Calculated properties

Task: estimate the HSE06 result for Ti2PbCaO6 (Pmm2) (remark: doubtful: two programs disagree under PBEsol).
Answer: unit-cell parameter c 4.676 Å

Q: What does r2SCAN give for ZnWO4 (I41/a) (remark: doubtful: two programs disagree under PBEsol)?
A: The unit-cell parameter c is 11.56 Å.

Q: What does r2SCAN give for SnLa4Se3 (I4/mmm) (-0.8% uniaxial strain parallel to [100])?
A: The unit-cell parameter c is 12.50 Å, the theoretical density is 6.248 g cm⁻³, the mean NN distance is 3.092 Å, the minimum first-shell distance around Se is 3.081 Å, the longest Se–neighbour distance in the first coordination sphere is 3.126 Å and the avg. transverse strain εT is 0.085 %.

Task: estimate the r2SCAN result for InAgCl4 (I-4).
Answer: unit-cell parameter c 11.51 Å, theoretical density 3.324 g cm⁻³, mean NN distance 2.419 Å, minimum first-shell distance around In 2.385 Å and longest In–neighbour distance in the first coordination sphere 2.385 Å

Q: What does r2SCAN give for MgZnO2 (P4/nmm) (+3% uniaxial strain along [100])?
A: The unit-cell parameter c is 8.368 Å, the theoretical density is 5.221 g cm⁻³, the mean NN distance is 2.081 Å, the minimum first-shell distance around O is 2.070 Å, the longest O–neighbour distance in the first coordination sphere is 2.151 Å and the avg. transverse strain εT is -0.699 %.

Q: What does HSE06 give for Li3NaB2F10 (C2/m) (under biaxial strain of +0.5% in the (001) plane) (remark: doubtful: two programs disagree under PBEsol)?
A: The unit-cell parameter c is 5.566 Å.

Q: What does r2SCAN give for Al4Ni3Fe (P4/mmm) (under biaxial strain of -1.2% in the (100) plane)?
A: The unit-cell parameter c is 11.25 Å, the theoretical density is 6.101 g cm⁻³, the mean NN distance is 2.455 Å, the minimum first-shell distance around Fe is 2.433 Å, the longest Fe–neighbour distance in the first coordination sphere is 2.433 Å and the (100) out-of-plane strain is 1.530 %.

Task: estimate the r2SCAN result for AlP (P42/mnm) (+0.5% biaxial strain in the (100) plane).
Answer: unit-cell parameter c 3.913 Å, theoretical density 2.236 g cm⁻³, mean NN distance 2.358 Å, minimum first-shell distance around Al 2.358 Å, longest Al–neighbour distance in the first coordination sphere 2.390 Å and (100) out-of-plane strain -0.547 %
Measurements on unstrained AlP (F-43m) find a density of 2.42 g/cm³.

Task: estimate the r2SCAN result for CuCNS (P6_3mc) (under biaxial strain of +1% in the (10-10) plane).
Answer: unit-cell parameter c 11.02 Å, theoretical density 2.953 g cm⁻³, mean NN distance 1.472 Å, minimum first-shell distance around Cu 1.891 Å, longest Cu–neighbour distance in the first coordination sphere 1.891 Å and (10-10) out-of-plane strain -1.170 %
Measurements on unstrained CuCNS (P63mc) find a = 3.85, c = 10.938 Å. Measurements on unstrained CuCNS (phase not stated) find a density of 2.85 g/cm³ (described as amorphous powder).

Q: What does r2SCAN give for GeO2 (Ima2)?
A: The unit-cell parameter c is 5.085 Å and the theoretical density is 3.014 g cm⁻³.
Experimentally, GeO2 (amorphous) has a density of 3.67 g/cm³.

Task: estimate the r2SCAN result for MAX-phase Ti2CGe (under biaxial strain of +0.5% in the (10-10) plane).
Answer: unit-cell parameter c 12.96 Å, theoretical density 5.594 g cm⁻³, mean NN distance 2.275 Å, minimum first-shell distance around C 2.120 Å, longest C–neighbour distance in the first coordination sphere 2.128 Å and (10-10) out-of-plane strain -0.299 %
Experiment gives unstrained Ti2CGe (H-phase, hexagonal, P63/mmc) a density of 5.64 g/cm³ (X-ray). Experiment gives unstrained Ti2CGe (P63/mmc) c = 12.93 Å (powder).

Task: estimate the r2SCAN result for wurtzite zinc oxide (P6_3mc) (under biaxial strain of +0.8% in the (10-10) plane).
Answer: unit-cell parameter c 5.273 Å, theoretical density 5.648 g cm⁻³, mean NN distance 1.979 Å, minimum first-shell distance around O 1.979 Å, longest O–neighbour distance in the first coordination sphere 1.985 Å and (10-10) out-of-plane strain -0.868 %
Experimentally, unstrained ZnO (P63mc) has a = 3.25, c = 5.206 Å. Experimentally, unstrained ZnO (zincite, P63mc) has a density of 5.61 g/cm³.

Q: What does r2SCAN give for MgB2GeN4 (I-42m) (-2.4% uniaxial strain parallel to [100])?
A: The unit-cell parameter c is 8.453 Å, the theoretical density is 4.320 g cm⁻³, the mean NN distance is 1.701 Å, the minimum first-shell distance around Ge is 1.853 Å, the longest Ge–neighbour distance in the first coordination sphere is 1.853 Å and the avg. transverse strain εT is 0.764 %.

Q: What does r2SCAN give for Sn2Ru (I4/mcm) (under biaxial strain of +0.8% in the (100) plane)?
A: The unit-cell parameter c is 5.813 Å, the theoretical density is 9.480 g cm⁻³, the mean NN distance is 2.791 Å, the minimum first-shell distance around Sn is 2.791 Å, the longest Sn–neighbour distance in the first coordination sphere is 3.593 Å and the (100) out-of-plane strain is -0.595 %.
In experiments on unstrained Sn2Ru (I4/mcm), a = 6.389, c = 5.693 Å (diffraction).

Task: estimate the r2SCAN+rVV10 result for iron tetrafluoride (FeF4) (Cmmm) (-0.75% uniaxial strain parallel to [100]) (remark: not the ground state).
Answer: unit-cell parameter c 3.001 Å, theoretical density 3.631 g cm⁻³, mean NN distance 1.795 Å, minimum first-shell distance around F 1.703 Å and longest F–neighbour distance in the first coordination sphere 1.933 Å

Q: What does r2SCAN+rVV10 give for MoTiW2Te8 (P-6m2) (+0.75% uniaxial strain parallel to [11-20])?
A: The unit-cell parameter c is 28.20 Å, the theoretical density is 8.060 g cm⁻³, the mean NN distance is 2.734 Å, the minimum first-shell distance around Te is 2.727 Å, the longest Te–neighbour distance in the first coordination sphere is 2.753 Å and the avg. transverse strain εT is -0.183 %.

Task: estimate the r2SCAN result for chalcopyrite silver aluminium selenide (+2% uniaxial strain parallel to [100]).
Answer: unit-cell parameter c 10.82 Å, theoretical density 4.921 g cm⁻³, mean NN distance 2.466 Å, minimum first-shell distance around Ag 2.671 Å, longest Ag–neighbour distance in the first coordination sphere 2.675 Å and avg. transverse strain εT -0.820 %
In experiments on unstrained AgAlSe2 (I-42d), a = 5.95, c = 10.71 Å (experiment). In experiments on unstrained AgAlSe2 (chalcopyrite, I-42d), the density is 5.07 g/cm³ (X-ray).

Task: estimate the r2SCAN result for In2Pd (I4/mcm) (under biaxial strain of -1.6% in the (100) plane).
Answer: unit-cell parameter c 5.611 Å, theoretical density 9.193 g cm⁻³, mean NN distance 2.816 Å, minimum first-shell distance around In 2.821 Å, longest In–neighbour distance in the first coordination sphere 3.590 Å and (100) out-of-plane strain 1.942 %

Task: estimate the r2SCAN result for RuNbTa2 (P4/mmm) (under biaxial strain of -1.5% in the (100) plane).
Answer: unit-cell parameter c 3.161 Å, theoretical density 14.06 g cm⁻³, mean NN distance 2.744 Å, minimum first-shell distance around Ru 2.744 Å, longest Ru–neighbour distance in the first coordination sphere 2.802 Å and (100) out-of-plane strain 1.577 %

Task: estimate the r2SCAN result for hexagonal FeGe (P6/mmm) (-3% biaxial strain in the (10-10) plane).
Answer: unit-cell parameter c 3.987 Å, theoretical density 7.560 g cm⁻³, mean NN distance 2.429 Å, minimum first-shell distance around Ge 2.418 Å, longest Ge–neighbour distance in the first coordination sphere 2.506 Å and (10-10) out-of-plane strain 1.676 %
Experimentally, unstrained FeGe (hexagonal, P6/mmm) has c = 4.055 Å (X-ray diffraction).

Q: What does PBEsol give for ZrKCsF6 (P312) (remark: doubtful)?
A: The unit-cell parameter c is 5.817 Å.

Task: estimate the r2SCAN result for Zn3HgSe2Te2 (R3m) (+1% uniaxial strain parallel to [1-100]).
Answer: unit-cell parameter c 41.94 Å, theoretical density 6.151 g cm⁻³, mean NN distance 2.554 Å, minimum first-shell distance around Se 2.451 Å, longest Se–neighbour distance in the first coordination sphere 2.637 Å and avg. transverse strain εT -0.293 %

Q: What does r2SCAN+D3(BJ) give for oxygen (O) (Cmcm)?
A: The unit-cell parameter c is 3.002 Å and the theoretical density is 2.296 g cm⁻³.
As measured, O2 (solid) has a density of 1.542 g/cm³ (4.2 K).

Task: estimate the HSE06 result for wurtzite magnesium selenide (P6_3mc) (under biaxial strain of -4.5% in the (10-10) plane).
Answer: unit-cell parameter c 6.507 Å, theoretical density 3.403 g cm⁻³, mean NN distance 2.542 Å, minimum first-shell distance around Mg 2.542 Å, longest Mg–neighbour distance in the first coordination sphere 2.565 Å and (10-10) out-of-plane strain 4.744 %
As measured, unstrained MgSe (hexagonal, P63mc) has a = 4.145, c = 6.723 Å. As measured, unstrained MgSe (rock salt, Fm-3m) has a density of 4.2 g/cm³.

Q: What does HSE06 give for TaLaBa2O6 (R-3) (under biaxial strain of -1.2% in the (10-10) plane)?
A: The unit-cell parameter c is 14.62 Å, the theoretical density is 7.205 g cm⁻³, the mean NN distance is 2.174 Å, the minimum first-shell distance around Ba is 2.704 Å, the longest Ba–neighbour distance in the first coordination sphere is 2.759 Å and the (10-10) out-of-plane strain is 1.242 %.

Q: What does r2SCAN give for SnIn (P4/mmm) (-1% uniaxial strain parallel to [100]) (remark: doubtful: the k-mesh, or the interpolation on it, may be too coarse)?
A: The unit-cell parameter c is 5.273 Å, the theoretical density is 7.238 g cm⁻³, the mean NN distance is 3.168 Å, the minimum first-shell distance around Sn is 3.168 Å, the longest Sn–neighbour distance in the first coordination sphere is 3.469 Å and the avg. transverse strain εT is 0.264 %.

Q: What does r2SCAN give for wurtzite beryllium oxide (under biaxial strain of -2% in the (10-10) plane)?
A: The unit-cell parameter c is 4.288 Å, the theoretical density is 3.114 g cm⁻³, the mean NN distance is 1.627 Å, the minimum first-shell distance around Be is 1.627 Å, the longest Be–neighbour distance in the first coordination sphere is 1.641 Å and the (10-10) out-of-plane strain is 0.958 %.
In experiments on unstrained BeO (P63mc), the density is 3.01 g/cm³ (theoretical density). In experiments on unstrained BeO (wurtzite, P63mc), a = 2.69, c = 4.39 Å (293 K).

Task: estimate the r2SCAN result for ZnPt2Sc (I4/mmm) (-2.25% uniaxial strain parallel to [100]).
Answer: unit-cell parameter c 7.479 Å, theoretical density 13.36 g cm⁻³, mean NN distance 2.736 Å, minimum first-shell distance around Zn 2.730 Å, longest Zn–neighbour distance in the first coordination sphere 2.885 Å and avg. transverse strain εT 0.897 %

Q: What does r2SCAN give for GaAgPdCa (R3m) (remark: doubtful: two programs disagree under PBEsol)?
A: The unit-cell parameter c is 14.74 Å.

Q: What does r2SCAN give for Lu2BiAsO8 (C2) (+2.4% biaxial strain in the (001) plane) (remark: doubtful: the cells may differ in a second way, such as a distortion that only some of them made, so their differences needn't come from the stated change)?
A: The unit-cell parameter c is 5.220 Å, the theoretical density is 8.535 g cm⁻³, the mean NN distance is 1.930 Å, the longest As–neighbour distance in the first coordination sphere is 1.730 Å and the (001) out-of-plane strain is -2.266 %.

Task: estimate the r2SCAN result for ZnCu2GeTe4 (I-4) (+1% uniaxial strain parallel to [100]).
Answer: unit-cell parameter c 11.95 Å, theoretical density 5.904 g cm⁻³, mean NN distance 2.582 Å, minimum first-shell distance around Te 2.557 Å, longest Te–neighbour distance in the first coordination sphere 2.648 Å and avg. transverse strain εT -0.352 %
In experiments on unstrained ZnCu2GeTe4 (stannite, I-42m), the density is 6.067 g/cm³ (300 K, X-ray).

Task: estimate the r2SCAN result for TiAu4 (I4/m) (-1.5% uniaxial strain along [100]).
Answer: unit-cell parameter c 4.011 Å, theoretical density 16.41 g cm⁻³, mean NN distance 2.811 Å, minimum first-shell distance around Au 2.790 Å, longest Au–neighbour distance in the first coordination sphere 3.037 Å and avg. transverse strain εT 0.625 %
Measurements on unstrained TiAu4 (tI10, I4/m) find a = 6.485, c = 4.002 Å.